Computed values

crystal	symmetry	case	functional	remark	result	experiment
La3Fe6Si2Ge	C2/m	-	r²SCAN	-	mean Si–neighbor distance (6 nearest neighbors) 2.392 angstrom; mean Ge–neighbor distance (6 nearest neighbors) 2.436 angstrom	-
orthorhombic Al2SiO5	Pnnm, orthorhombic	-	r²SCAN	-	unit-cell edge length a 7.791 angstrom; cell parameter along the b axis 7.897 angstrom; c 5.558 angstrom; volumetric mass density 3.148 g/cm^3; mean distance to the closest neighbouring atom 1.700 angstrom; mean Al–neighbor distance (5 nearest neighbors) 1.870 angstrom	a = 7.793, b = 7.897, c = 5.556 Å (single crystal, single-crystal X-ray diffraction, on the paper's own axes), density = 3.15 g/cm³ (andalusite)
orthorhombic GaCr	Cmcm, orthorhombic	-	WC	-	net magnetization 0.40 Bohr magnetons per atom	-
hexagonal hafnium diboride	-	-	PET-MAD-S 1.6 (machine-learned potential)	-	volume per atom 9.8 Å³ per atom	volume = 9.90 Å³/atom (diffraction)
hexagonal ZnPtMg2	P63/mmc, hexagonal	-	SevenNet-0 (machine-learned potential)	without LO-TO splitting	maximum zone-center phonon frequency (no LO-TO splitting) 302 cm-1	-
hexagonal CdLaSi	P63/mmc, hexagonal	-	r²SCAN	-	volume per atom 25.1 Å³ per atom	-
tetragonal Si3CGe2	I-4m2, tetragonal	-	HSEsol	without LO-TO splitting	maximum zone-center phonon frequency (no LO-TO splitting) 612 cm-1	-
rhombohedral HfSnO3	R3m, rhombohedral	-4.5% equibiaxial strain in (0001), other strain components zero	r²SCAN	-	mean distance to the closest neighbouring atom 2.015 angstrom; shortest bond length from Sn to its first coordination sphere 2.215 angstrom; maximum first-shell Sn–neighbour separation r_max 2.215 angstrom	-
tetragonal NiCoBaP2	I-4m2, tetragonal	-	LDA	-	net magnetization 0.00 Bohr magnetons per atom	-
trigonal ordered Cs3TeSe0.5S0.5	P3, trigonal	-	PET-MAD-S 1.6 (machine-learned potential)	-	elastic tensor component C44 8.49 GPa; Hill-averaged Poisson ratio 0.276; longitudinal wave speed cL in a polycrystal 2.317 km s⁻¹; vt (polycrystal) 1.289 km s⁻¹; Debye temperature from elastic constants 118.3 K	-
cubic GaCoOsTi	F-43m, cubic	cell parameters taken from TiFeCoGa	r²SCAN	without LO-TO splitting	maximum zone-center phonon frequency (no LO-TO splitting) 322 cm-1	-
rhombohedral RuLiF6	R-3, rhombohedral	-	r²SCAN	without LO-TO splitting	maximum zone-center phonon frequency (no LO-TO splitting) 663 cm-1	-
CuBS2	I-42d	-	DD-RSH-CAM	-	computed minimum direct energy gap 3.050 eV	band gap = 3.61 eV (powder, UV-Vis diffuse reflectance)
monoclinic Bi3Zn3Ba4	Cm, monoclinic	-	PBEsol	-	volumetric mass density 6.737 g/cm^3; mean distance to the closest neighbouring atom 2.986 angstrom; unit-cell edge length a 8.833 angstrom; cell parameter along the b axis 10.30 angstrom; c 8.007 angstrom; angle β between the conventional lattice vectors a and c 111.7 deg	-
cubic perovskite SrFeO3	Pm-3m	-	TM	-	volume per atom 11.2 Å³ per atom	-
InGa2BP4	R3m	-	r²SCAN	-	unit-cell edge length a 3.781 angstrom; c 37.61 angstrom; volumetric mass density 4.161 g/cm^3; mean distance to the closest neighbouring atom 2.243 angstrom; shortest bond length from B to its first coordination sphere 1.956 angstrom; maximum first-shell B–neighbour separation r_max 1.956 angstrom	-